Simulation summary

r2SCAN gives RbCoZn₃F₉ (space group P1) a largest local spin magnetic moment μ_spin of 2.770 μ_B.
WC predicts that TlBiS₂ (space group R3̄m) (-0.75% biaxial strain in the (0001) plane) has an average volume per atom of 26 Å³ per atom. In experiments on unstrained TlBiS2 (R-3m), the volume is 26.59 Å³/atom (295 K, diffraction).
MACE-MPA-0 (machine-learned potential) gives tetragonal WB (-3% biaxial strain in the (001) plane) a strain energy of 38.28 meV/atom and a ⟨σ∥⟩ (tension positive) of -18.51 GPa.
PBEsol predicts that Mn2FeTe3 (space group R-3c) (at 4 GPa) has an average volume per atom of 17 Å³ per atom.
r²SCAN+D3(BJ) predicts that tetragonal BiOBr (space group P4/nmm) has an average volume per atom of 21 Å³ per atom. Experimentally, it has a volume of 20.64 Å³/atom (diffraction).
PBEsol gives BaAl2B2O7 (space group R32) (+1.5% biaxial strain in the (0001) plane) (remark: without LO-TO splitting) a highest-frequency Γ mode without LO–TO splitting of 1258 cm⁻¹.
r2SCAN predicts that Hf₃Cu₄Ge₂ (space group P6̄2m) has a formation energy per atom of -0.5 eV atom⁻¹.
LDA predicts that WRu3O8 (space group P2/m) has a formation energy per atom of -1.7 eV atom⁻¹.
PBEsol predicts that fcc Ag (-1% uniaxial strain along [001]) has an average DOS within approximately ±0.2 eV of the Fermi level of 0.263 states/eV per atom, an average electron speed at the Fermi level of 14.22 10⁵ m/s, a strain energy of -0.070 meV/atom and a uniaxial stress (tension positive) of -0.256 GPa.
PBE gives calcite-type VBO₃ (remark: doubtful) a largest local spin magnetic moment μ_spin of 1.589 μ_B.
LAK gives CsI (space group Fm-3m) (+3% biaxial strain in the (001) plane, other dimensions held) a calculated band gap Eg of 4.0 eV. In experiments on unstrained CsI (Pm-3m), the band gap is 6.0 eV.
LDA predicts that monoclinic InSe (space group C2/m) (remark: doubtful: it includes the strain energy of another functional's geometry) has an energy relative to the P6̄m2 phase of 2.74 meV/atom.
PET-MAD-S 1.6+D3(BJ) (machine-learned potential) predicts that D019 Ti₃Ga (-1.5% uniaxial strain along [11-20]) has a lowest Γ-point phonon frequency excluding acoustic modes (imaginary reported as negative) of 147.3 cm⁻¹.
r2SCAN predicts that YGa5N6 (space group P-3m1) has a calculated band gap Eg of 1.0 eV.
LDA gives elpasolite Cs₂NaYCl₆ (at 0.5 GPa) (remark: doubtful) a harmonic mean of the directional hole effective masses of 1.466 m_e.
PBE+D3 predicts that Ag₅PS₄Cl₂ (space group Amm2) (+3% uniaxial strain along [001]) has a calculated min. direct gap of 1.648 eV.
PET-OMat-S (machine-learned potential) gives purple gold (AuAl₂) (+1.6% uniaxial strain along [001], other dimensions held) (remark: without LO-TO splitting) a highest-frequency Γ mode without LO–TO splitting of 225 cm⁻¹.
AM05 predicts that BeCo₂O₃ (space group Imm2) (-1% biaxial strain in the (001) plane) has a calculated band gap Eg of 0.0 eV.
GLLB-SC gives cubic BaTiO₃ (space group Pm3̄m) a calculated band gap Eg of 3.8 eV. In the lab, BaTiO3 (Pm-3m) shows a band gap of 3.41 eV (thermal gap from high-temperature equilibrium conductivity (above 600 C), conductivity minimum vs PO2).
PBE gives In₂AsAlN₄ (space group I4̄2m) a formation energy per atom of 0.0 eV atom⁻¹.
HSE06 predicts that a sheet of InTe has an electron affinity (EA) of 3.5 eV.
PBEsol gives Mg₄Ga₂O₇ (space group P6₃/mmc) (at 16 GPa) an electron effective mass m* of 0.33 m_e.
PET-OMAD-S (machine-learned potential) gives GeBiSbS4 (space group I-4m2) (remark: without LO-TO splitting) a highest-frequency Γ mode without LO–TO splitting of 229 cm⁻¹.
LDA predicts that ZrTaN₂ (space group R3̄m) (at 6 GPa) has an average DOS within approximately ±0.2 eV of the Fermi level of 0.343 states/eV per atom and an average electron speed at the Fermi level of 9.608 10⁵ m/s.
PBEsol predicts that Ta₄NbN₅ (space group Amm2) has an average DOS within approximately ±0.2 eV of the Fermi level of 0.045 states/eV per atom.
r²SCANh gives Li₄TaBiV₂O₁₂ (space group R3) (+2.4% biaxial strain in the (0001) plane) (remark: doubtful: it includes the strain energy of another functional's geometry) a strain energy of 9.743 meV/atom.
r²SCAN+D3(BJ) predicts that AlB5N6 (space group P-62m) has a harmonic mean of the directional hole effective masses of 0.964 m_e.
PBEsol predicts that a sheet of BiSbTe3 (+0.5% biaxial strain in its plane) has a valence band maximum below the vacuum level of 5.1 eV.
rigid-ion Morse (force field) predicts that MgZn₄O₅ (space group C2/m) (+0.75% uniaxial strain along [001]) has a strain energy of 0.472 meV/atom and a uniaxial stress (tension positive) of 2.220 GPa.
CHGNet 0.3.0 (machine-learned potential) gives AgNO₃ (space group R3̄c) an average volume per atom of 15 Å³ per atom. When AgNO3 (Pbca) is measured, the volume is 12.97 Å³/atom (diffraction).
PBE+U gives Rb₂Fe₂Zn₄O₇ (space group P4₂/mnm) an average volume per atom of 14 Å³ per atom.
LDA predicts that Cr₂MoO₉ (space group Cmmm) (on the lattice of W2MoO9) has a net magnetic moment μ of 0.0 μB per atom.